First-principles data

Q: What does SG4 give for Mg5S4Te (I-4m2) (-1% biaxial strain in the (001) plane) (remark: without LO-TO splitting)?
A: The highest optical phonon frequency at Γ is 387 1/cm.

Task: estimate the DFT-PBEsol result for Ta3Mo5 (Im-3m) (remark: without LO-TO splitting).
Answer: highest optical phonon frequency at Γ 250 1/cm

Q: What does DFT-PBEsol give for BaSrCuSb2 (Cmc21) (remark: without LO-TO splitting)?
A: The highest optical phonon frequency at Γ is 168 1/cm.

Task: estimate the DFT-PBEsol result for BaSr3O4 (Pm-3m) (at 2 GPa) (remark: without LO-TO splitting).
Answer: highest optical phonon frequency at Γ 299 1/cm

Q: What does MACE-MPA-0 (machine-learned potential) give for Mg3PtPd2 (P4/mmm) (remark: doubtful: it relaxed to a cell whose proportions differ from the given one's by over 8%; without LO-TO splitting)?
A: The highest optical phonon frequency at Γ is 283 1/cm.

When unstrained Cu2ZnSnSe4 (I-4) is measured, the highest zone-centre phonon is 236 cm⁻¹ (powder, Raman).
Q: What does vdW-DF-C09 give for Cu2ZnSnSe4 (I-42m) (-2.4% uniaxial strain along [110]) (remark: without LO-TO splitting)?
A: The highest optical phonon frequency at Γ is 228 1/cm.

Task: estimate the DFT-PBEsol result for Ba3MgO (Pm-3m) (biaxially strained by +2% in the (001) plane) (remark: without LO-TO splitting).
Answer: highest optical phonon frequency at Γ 159 1/cm

Q: What does DFT-PBEsol give for PdSb2 (Pnnm) (remark: without LO-TO splitting)?
A: The highest optical phonon frequency at Γ is 207 1/cm.